DFT results

We ran rVV10 on rock salt HfC and found that its volume is 12.8 Å³/atom.
We ran r2SCANh on half-Heusler BiPdEr and found that its elastic constant C33 is 147 GPa, its elastic constant C44 is 48.2 GPa and its elastic constant C66 is 48.2 GPa.
We ran HSEsol on ZnMn2As2 [P-3m1] and found that its theoretical band gap is 1.09 eV.
When Cu3Ba2O4Cl2 [I4/mmm] is calculated with r2SCAN0, the volume is 19.2 Å³/atom. In the lab, it shows a volume of 19.10 Å³/atom (diffraction).
When IrNb3 [Pm-3n] is calculated with r2SCANh, the lattice constant a is 5.142 Å. When it is measured, a = 5.139 Å (A15).
We ran optB88-vdW on Fe2Ca2O5 [Pnma] and found that its bulk modulus is 128 GPa.
We ran revPBE+D3 on Nb [Im-3m] and found that its volume is 17.0 Å³/atom. Experiment gives it a volume of 18.07 Å³/atom (diffraction).
We ran RPBE on spinel MnFe2O4 [Fd-3m] and found that its energy of formation is -1.25 eV/atom. As measured, it has a formation enthalpy of -1226 kJ/mol, or -1.815 eV/atom (cubic, 298 K).
We ran r2SCAN0 on Al2Mn3Si3O12 garnet and found that its spin moment of Mn is 4.38 μB.
When zinc blende BeS [F-43m] (single point on the r2SCAN geometry) is calculated with DD-r2SCANH, the theoretical least direct gap is 7.57 eV.
We ran HSE on AlI3 [P21/c] and found that its volume is 53.0 Å³/atom. Experiment gives it a volume of 41.17 Å³/atom (diffraction).
When 1T-TiSe2 [P-3m1] is calculated with HSEsol, the volume is 21.6 Å³/atom. When TiSe2 (P-3m1) is measured, the volume is 21.60 Å³/atom (diffraction).
When B20 CoSi [P213] is calculated with r²SCAN, the volume is 10.5 Å³/atom.
We ran r2SCAN+rVV10 on FeBr2 [P-3m1] and found that its energy of formation is -0.70 eV/atom. In the lab, FeBr2 (P-3m1) shows a formation enthalpy of -249.8 kJ/mol, or -0.863 eV/atom (298 K).
We ran vdW-DF3-opt2 on type-I clathrate Au3Ba4Ge20 and found that its volume is 23.9 Å³/atom. Experimentally, it has a volume of 23.32 Å³/atom (diffraction).
When BaHgS2 [Pmc21] (on the r2SCAN+rVV10 structure) is calculated with HSE, the theoretical band gap is 1.98 eV.
We ran LAK on NaCl-type TmAs and found that its volume is 24.2 Å³/atom. Measurements on it find a volume of 23.28 Å³/atom (diffraction).
We ran G₀W₀@r2SCAN, plus r2SCAN's shift by spin-orbit coupling on scheelite-type MoCaO4 (single point on the r2SCAN geometry) and found that its theoretical band gap is 5.70 eV. Experimentally, MoCaO4 (I41/a) has a band gap of 4.76 eV (single crystal, optical absorption edge).
When InNbO4 [P2/c] is calculated with HSEsol, the bulk modulus is 196 GPa. In the lab, it shows a bulk modulus of 179 GPa (wolframite).
When cubic spinel Cr2CdO4 is calculated with AM05, the volume is 11.2 Å³/atom. In the lab, it shows a volume of 11.34 Å³/atom (diffraction).
When CdI2-type GeI2 [P-3m1] is calculated with revPBE (remark: it relaxed far from the starting structure), the lattice constant a is 4.369 Å and the lattice constant c is 9.598 Å. In the lab, GeI2 (P-3m1) shows a = 4.245 Å (CdI2 type).
When UAs2 [P4/nmm] is calculated with HSE06+D3, the volume is 20.8 Å³/atom. Experimentally, it has a volume of 21.15 Å³/atom (diffraction).
When Magnéli phase V4O7 is calculated with PBE0, the Debye temperature is 706 K. When it is measured, the Debye temperature is 729 K.
We ran rVV10 on γ-Ge3N4 [Fd-3m] and found that its isotropic shear modulus is 149 GPa, its isotropic Young's modulus is 356 GPa, its isotropic Poisson's ratio is 0.197, its elastic constant C11 is 321 GPa, its elastic constant C12 is 133 GPa and its elastic constant C13 is 133 GPa. When it is measured, the shear modulus is 188 GPa (laser ultrasonics).
When rock salt CaSe [Fm-3m] is calculated with AM05, the energy of formation is -2.01 eV/atom. Experiment gives it a formation enthalpy of -364 kJ/mol, or -1.89 eV/atom (cubic).
We ran HSEsol on chalcopyrite ZnSnP2 [I-42d] (remark: the highest polar mode's) and found that its TO phonon at Γ is 369 cm⁻¹.
We ran r²SCAN on Sb2O3 [Fd-3m] and found that its volume is 18.0 Å³/atom. In experiments on Sb2O3 (Fd-3m), the volume is 17.17 Å³/atom (diffraction).
We ran r2SCAN+D3 on anatase TiO2 [I41/amd] (remark: without LO-TO splitting) and found that its top optical phonon is 636 cm-1. Experimentally, it has a highest zone-centre phonon of 639 cm⁻¹ (anatase, powder, Raman).
When Rh2Si [Pnma] is calculated with revPBE, the energy of formation is -0.71 eV/atom.
When YNiAl [P-62m] is calculated with DFT-LDA, the lattice constant a is 6.878 Å and the lattice constant c is 3.748 Å. In experiments on it, a = 7.045, c = 3.845 Å (hexagonal ZrNiAl type, 300 K, powder XRD).
When NaBaP3O9 [P212121] is calculated with LAK, the energy of formation is -2.64 eV/atom.
We ran HSE06, changed by as much as spin-orbit coupling changes the semilocal one on fluorite-type PbF2 (single point on the r2SCAN geometry) and found that its theoretical band gap is 5.32 eV. Measurements on it find a band gap of 5.0 eV (CaF2 type, approximate).